Simulation summary

PET-OMat-S (machine-learned potential) run on orthorhombic cadmium diarsenide in Pna2₁, no. 33 finished: volume = 28.7 Å³/atom
DFT (r2SCAN) run on monoclinic ScYO₃ in Cm, no. 8 finished: volume = 13.6 Å³/atom
PBE+D4 run on InTe in P-6m2, -0.75% biaxial strain in the (0001) plane finished: volume = 35.1 Å³/atom; vs measured: unstrained InTe (Fm-3m): volume = 29.22 Å³/atom (diffraction)
PET-OMat-S (machine-learned potential) run on tetragonal Nb₂MoO₆ in P4₂/mnm, no. 136 (remark: doubtful: it relaxed to a cell whose proportions differ from the given one's by over 8%) finished: volume = 12.5 Å³/atom